Computed values

Compound & Symmetry & System & Theory & Remark & Result & expt. \\
\hline
GaIn2Co3Sc6 & Cmmm & - & HSE06 hybrid DFT & doubtful & energy of mixing from Sc2CoIn and Sc2CoGa in the P4/mmm structure 10.83 meV/atom & - \\
AlIn4N5 & I-4m2 & - & r2SCAN meta-GGA & - & lowest optical phonon at the zone centre (negative if imaginary) 84.08 cm⁻¹; mean lattice thermal conductivity at 300 K 59.90 W/(m K); lattice thermal conductivity across the c axis at 300 K 69.99 W/(m K); mean lattice thermal conductivity at 300 K with a single isotope of each element 60.36 W/(m K) & - \\
ScCa3Ba4Sb4 & I-42m & - & PET-OMat-S (machine-learned potential) & - & shear modulus (Hill average) 15.46 GPa; Young's modulus (Hill average) 39.19 GPa; highest zone-centre vibration of the computed cell 200.5 cm⁻¹; energy of mixing from BaCaSb and BaScSb in the P4/nmm structure 20.38 meV/atom; Poisson's ratio (Hill average) 0.268 & - \\
ZrRhAl5 & P4/mmm & - & DFT (PBEsol) & - & density of states within about 0.2 eV of the Fermi level 0.332 states/eV per atom; shear modulus (Hill average) 73.73 GPa; Young's modulus (Hill average) 183.7 GPa; elastic constant C11 235.3 GPa; elastic constant C12 45.79 GPa; elastic constant C13 70.68 GPa & - \\
Au6Rb2SiGe & R3m & - & SG4 & - & volume 23 Å³/atom & - \\
CdCu2SiTeS3 & Cm & - & r2SCAN meta-GGA & - & theoretical band gap 1.0 eV & - \\
ScLaAsTe & R3m & - & HISS & - & theoretical band gap 0.0 eV & - \\
Al3BP3Sb & P3m1 & at 2 GPa & r2SCAN meta-GGA & doubtful: the k-mesh, or the interpolation on it, may be too coarse; without LO-TO splitting & highest zone-center phonon 558 cm-1 & - \\
SnPbTe2 & R3m & [1-100] axis strained uniaxially by +2.4% & DFT-LDA & - & volume 33 Å³/atom & - \\
Si5Ge3Sn2 & R3m & - & r2SCAN meta-GGA & - & formation energy 0.1 eV/atom & - \\
W2S3O3 & C2/m & - & DFT-LDA & doubtful: it includes the strain energy of another functional's geometry & formation energy -1.3 eV/atom & - \\
In2AgPSe2 & I-4m2 & -1% (001) biaxial strain & r2SCAN meta-GGA & without LO-TO splitting & highest zone-center phonon 319 cm-1 & - \\
InSeF & C2/m & - & r2SCAN+D3(BJ) & - & lowest optical phonon at the zone centre (negative if imaginary) 66.77 cm⁻¹ & - \\
CdSiCl6 & R-3 & - & DFT (PBEsol) & doubtful & hole mass (harmonic mean over directions) 1.743 m_e & - \\
In2Y2Se & R-3m & - & PET-OMat-S (machine-learned potential) & - & lowest optical phonon at the zone centre (negative if imaginary) 101.9 cm⁻¹ & - \\
Ga4Ti2Lu & I4/mmm & [001] axis strained uniaxially by +3.6% & PET-OMAD-S (machine-learned potential) & - & volume 17 Å³/atom & - \\
MoSSe & Cm & - & HISS+SOC & - & theoretical band gap 1.5 eV & MoSSe (Janus 1H monolayer, P3m1): optical gap = 1.75 eV (monolayer, 77 K, photoluminescence) \\
PtZr & Pmma & - & r2SCAN meta-GGA & - & volume 18 Å³/atom & PtZr (Pm-3m): volume = 18.13 Å³/atom (diffraction) \\
GaSrPO & P3m1 & using the BaGaPO cell parameters & r2SCAN meta-GGA & - & mean distance to the nearest neighbour 2.192 Å & - \\
SrYSi & I4/mmm & - & r2SCAN meta-GGA & - & volume 30 Å³/atom & - \\
cubic MgO2 & - & -2% (001) biaxial strain & r2SCAN+rVV10 & - & theoretical band gap 4.6 eV & MgO2 (Pa-3): optical gap = 4.41 eV (nanostructure, UV-Vis absorption) \\
Au2InSb & Pm & [010] axis strained uniaxially by -0.75% & HSE06 hybrid DFT & doubtful: it relaxed to a cell whose proportions differ from the given one's by over 8% & lowest optical phonon at the zone centre (negative if imaginary) 42.33 cm⁻¹ & - \\
GaInFeMn & Pmmm & -2% (010) biaxial strain & HSE06 hybrid DFT & without LO-TO splitting & highest zone-center phonon 222 cm-1 & - \\
Sn4SSe2Te & Pmm2 & - & DFT (PBEsol) & - & volume 27 Å³/atom & - \\
Ga4SrO7 & C2/c & [001] axis strained uniaxially by +1.6% & MACE-MPA-0+D3(BJ) (machine-learned potential) & - & energy relative to the unstrained cell 1.422 meV/atom; uniaxial stress, positive in tension 1.961 GPa & - \\
AgBa2 & Amm2 & - & PET-OMat-S (machine-learned potential) & - & lowest optical phonon at the zone centre (negative if imaginary) 43.97 cm⁻¹ & - \\
Hg2MgS3 & Cm & - & HSE06 hybrid DFT & - & theoretical band gap 1.5 eV & - \\
Ru2WSi & P4/mmm & - & HSE06 hybrid DFT & doubtful: it includes the strain energy of another functional's geometry & formation energy -0.5 eV/atom & - \\
CSi7 & R3 & - & DFT-LDA & doubtful: the cells may differ in a second way, such as a distortion that only some of them made, so their differences needn't come from the stated change & density of states within about 0.2 eV of the Fermi level 0.194 states/eV per atom & - \\
YB2C2 & P4/mbm & - & r2SCAN meta-GGA & - & resistivity from phonons at 300 K (in the basal plane) 17.01 μΩ cm; resistivity from phonons at 300 K (along c) 17.55 μΩ cm; electron-phonon coupling constant λ 0.504; electrons' mean free path at 300 K 9.645 nm & electron–phonon coupling constant = 0.4 (polycrystal, by McMillan's formula, McMillan formula with Tc = 1.0 K) \\
CdMgRbCsP2 & Pmm2 & - & MS-PBEl & - & energy of mixing from CsRbMg2P2 and CsRbCd2P2 in the P4mm structure -8.869 meV/atom & - \\
CdZnPt8Co2 & I4/mmm & at 10 GPa & r2SCAN meta-GGA & - & density of states within about 0.4 eV of the Fermi level 0.634 states/eV per atom; spin polarisation near the Fermi level -31.72 %; largest spin moment on one atom 2.209 μB & - \\